| Crystal | Symmetry | Case | Theory | Remark | Result | lab value |
|---|---|---|---|---|---|---|
| monoclinic Ag2GeS3 | P21/c | - | DFT-r2SCAN | - | theoretical band-gap energy 1.34 eV | Ag2GeS3 (Cmc21): band gap = 2.04 eV (powder, UV-vis diffuse reflectance) |
| (103) tetragonal Hf2Ni2Pd surface | I4/mmm | without spin polarization | DFT-r2SCAN | - | work function Φ 4.42 eV | - |
| (111) cubic Cs2NaAsBr6 surface | Fm-3m | - | HSE06, as a correction to r2SCAN+rVV10 | about 1.0 eV more on a face of like energy | ionization potential from the HSE06 hybrid functional 5.63 eV; E_vac − E_C (HSE06) 2.44 eV | - |
| Y16PdAl15O48 | P-1 | (11-1) surface | DFT-PBEsol | may be polar | surface energy 1.53 J/m2 | - |
| rock-salt HfN | Fm-3m | - | r2SCAN+rVV10, harmonic | - | softest optical mode frequency at the Γ point (r2SCAN, negative for an unstable mode) 501 cm⁻¹; highest Γ-point phonon frequency without LO-TO splitting (r2SCAN) 501 cm⁻¹; ω_min at cell-doubling q-points (r2SCAN, negative if imaginary) 121 cm⁻¹; r²SCAN minimum phonon frequency (negative if imaginary, otherwise set to 0) 0 cm⁻¹; ω_max (r2SCAN) 543 cm⁻¹; r²SCAN mean phonon frequency 318 cm⁻¹ | - |
| (021) monoclinic InAl2As3 surface | Cc | - | DFT-r2SCAN | - | surface energy 0.92 J/m2 | - |
| monoclinic Ti4C3 | C2/m | isolated Nb impurity | DFT-r2SCAN | - | Nb solution energy E_sol -0.08 eV; solution energy of Nb referenced to its chemical potential at saturation -0.08 eV; ΔV_rel(Nb) 2.0 Å^3 | - |
| (40-1) monoclinic Nb5Mo surface | C2/m | - | DFT-r2SCAN | - | work function Φ 4.28 eV | - |
| triclinic SnTe7S8O32 | P1 | - | DFT-HSE06 | - | enthalpy of formation -1.00 eV/atom | - |
| orthorhombic Hf3PdN | Cmcm | - | DFT-r2SCAN | - | net magnetization 0.00 μB per atom | - |
| Zn24Ga23SbO24N24 | Cm | - | DFT-r2SCAN | - | V/N 11.8 Å^3/atom | - |
| triclinic Zr16Ta8CuC16 | P-1 | without spin polarization | DFT-r2SCAN | - | ρ_calc 8.72 g/cm3; cohesive energy per atom 7.59 eV/atom; Fermi-level density of states 0.317 per eV per atom | - |
| tetragonal ordered Mg0.2Hg0.4Cd0.4Te | I-4m2 | Na interstitial defect | r2SCAN+rVV10 | may include the filling of a band | Na–host binding energy for a single guest atom 0.60 eV; insertion voltage for a single Na atom 0.60 V | - |
| orthorhombic Li2Mg7 | Fmmm | without spin polarization | DFT-r2SCAN | - | enthalpy of formation -0.03 eV/atom | - |
| monoclinic Zr2Mn3Ni4 | C2/m | - | DFT-r2SCAN | the magnetic order is undecided | net magnetization 0.00 μB per atom | - |
| (011) orthorhombic Tb2NiRh2 surface | Cmce | without spin polarization | DFT-r2SCAN | - | surface energy 1.55 J/m2 | - |
| (11-20) rhombohedral ZnAlAsSe surface | R3m | - | the study of adsorption in HSE06+D4 (starting from r2SCAN's structures) | - | ΔE_ads of O (HSE06-D4) 0.21 eV; ΔE_ads of S (HSE06-D4) -0.19 eV; ΔE_O* − ΔE_S* at the HSE06-D4 level 0.406 eV | - |
| (010) orthorhombic ZrAsSe surface | Immm | - | DFT-r2SCAN | - | work function Φ 5.02 eV | - |
| (130) orthorhombic Ti3GaN surface | Cmcm | - | DFT-r2SCAN | - | r²SCAN adsorption energy E_ads of molecularly adsorbed H2O -0.94 eV | - |
| (011) orthorhombic CsLaZnTe3 surface | Cmcm | - | r2SCAN+rVV10 | - | surface energy 0.39 J/m2 | - |
| GeSiO4 | I-4 | - | DFT-r2SCAN | with most of the surface rearranged | elongation of the Wulff shape 1.344; flatness of the Wulff construction 1; mean specific surface energy of the Wulff polyhedron 1.35 J/m2; E_form (5 nm NP) -2.201 eV/atom | - |
| LuAP (LuAP) | - | Na interstitial defect | the study of a defect (r2SCAN, against HSE06's band edges, with one trapped carrier's self-interaction removed) | - | defect formation enthalpy at mid-gap E_F under the growth conditions most favourable to the defect 4.96 eV; interstitial formation energy at mid-gap (elemental reference) 4.90 eV | - |
| tetragonal Nb2ReB2 | P4/mbm | - | DFT-r2SCAN | - | V/N 12.0 Å^3/atom | - |
| YAlO3 | Pnma | (001) surface | DFT-PBEsol | - | surface energy 1.73 J/m2 | - |
| (111) cubic Nb6PtCu surface | Pm-3 | - | RPBE | - | ΔE_ads(CO) at the RPBE level -2.29 eV; DFT (RPBE) adsorption energy for C* 0.60 eV; C adsorption energy minus CO adsorption energy (RPBE) 2.89 eV | - |
| triclinic Pd8HfO(Se2O5)6(Se2O6)(SeO3) | P1 | - | r2SCAN+rVV10 | - | V/N 13.9 Å^3/atom | - |
| tetragonal RbNbSBr4 | P4/n | - | derived from HSE06, and from the study of self-trapping (r2SCAN, with the carrier's self-interaction removed), with any spin-orbit correction | - | theoretical self-trapped electron level above the VBM (any SOC correction included in the gap) 1.99 eV | - |
| monoclinic Mn3Ga2O8 | C2/m | - | DFT-r2SCAN | - | ρ_calc 5.11 g/cm3; decomposition energy (negative if stable) 20 meV atom⁻¹; cohesive energy per atom 4.98 eV/atom | - |
| monoclinic ZnSiAsP | Cc | - | DFT-r2SCAN | - | bulk modulus B 85 GPa | - |
| thortveitite-type scandium pyrogermanate | C2/m | Fe interstitial defect | DFT-r2SCAN | - | effective volume of one added iron atom 8.5 Å^3; change in total cell magnetisation on addition of one iron atom 4 Bohr magnetons | - |
| tetragonal ReGaGe | P4/nmm | - | DFT-r2SCAN | - | V/N 14.4 Å^3/atom | - |
| HeBa3In2O6 | I4/mmm | - | r2SCAN+rVV10 | - | V/N 16.0 Å^3/atom | - |